DFT results

Formula & Space group & System & Method & Volume per atom [Å3/atom] & lab value \\
\hline
MAX-phase Ti$_2$GaN & - & - & r²SCAN & 13 & - \\
monoclinic ZnN$_2$F$_2$ & C2/m & under 0.5 GPa & SevenNet-l3i5+D3(BJ) (machine-learned potential) & 15 & - \\
tetragonal RuCo$_3$Al$_4$ & P4/mmm & - & GGA-PBEsol & 12 & - \\
cubic ScAg$_2$In & Fm$\bar{3}$m & - & PET-OMAD-S (machine-learned potential) & 19 & volume 18.97 Å³/atom (diffraction) \\
In3Al4SbAs6 & Cm & - & GGA-PBEsol & 26 & - \\
CoNiGe2Si2 & R-3m & - & GGA-PBEsol & 14 & - \\
tetragonal Y$_4$Ti$_4$Si$_3$Ge & I4mm & - & HSE & 21 & - \\
Mg3Pt2Au & P4/mmm & -1.5% biaxial strain in the (110) plane & PET-OMAD-S (machine-learned potential) & 16 & - \\
rhombohedral BiAuTe$_2$ & R$\bar{3}$m & - & GGA-PBEsol & 39 & - \\
PbSi7C2Ge6 & Imm2 & -0.8% uniaxial strain along [001] & r²SCAN & 19 & - \\
rhombohedral PbB$_2$HfSe$_6$ & R$\bar{3}$ & - & r²SCAN & 25 & - \\
orthorhombic Cd$_2$HgZnSTe$_3$ & Amm2 & - & r²SCAN & 31 & - \\
Pd5In & P-6m2 & - & GGA-PBEsol & 16 & - \\
tetragonal Pt$_2$CuAl & P4mm & - & r²SCAN & 14 & - \\
tetragonal LaRu$_2$Si$_2$N & I4/mmm & - & optB88-vdW & 16 & - \\
tetragonal NbW$_5$Ta$_2$ & I4/mmm & - & rMS-RPBEl & 16 & - \\
cubic FrCsTiCl$_6$ & F$\bar{4}$3m & - & r²SCAN & 32 & - \\
cubic ScPtPdIn & F$\bar{4}$3m & biaxially strained by -3.6% in the (111) plane & r²SCAN & 17 & - \\
tetragonal NbCoSi & P4/nmm & - & HSE & 13 & - \\
orthorhombic TaMoPt$_4$ & Pmmm & - & GGA-PBEsol & 15 & - \\
rhombohedral HfTaTi$_3$Ir & R3m & - & vdW-DF3-opt2 & 17 & - \\
rhombohedral BaCuZn$_2$ & R3m & - & r²SCAN & 23 & - \\
tetragonal K$_2$Mg$_2$AsSb & P4mm & - & LDA & 27 & - \\
Fe3Ge & Fm-3m & -2.4% uniaxial strain along [111] & optB88-vdW & 12 & unstrained Fe3Ge (P63/mmc): volume 12.21 Å³/atom (diffraction) \\
tetragonal MgPt$_5$P & P4/mmm & - & GGA-PBEsol & 15 & - \\
tetragonal magnesium germanium phosphide & P$\bar{4}$m2 & - & vdW-DF-cx & 22 & - \\
tetragonal HfTiN$_2$S & I4mm & - & HISS+SOC & 18 & - \\
cubic Pt$_7$Ni & Fm$\bar{3}$m & - & LDA & 14 & - \\
SrO & P63/mmc & - & WC & 16 & SrO (Fm-3m): volume 17.01 Å³/atom (diffraction) \\
triclinic Ta$_3$NbAs$_4$O$_4$ & P1 & - & r²SCAN & 16 & - \\
hexagonal Cu$_3$Al$_5$ & P$\bar{6}$m2 & - & PET-OMat-S (machine-learned potential) & 14 & - \\
SrAg2GaZn & Imm2 & - & GGA-PBEsol & 21 & - \\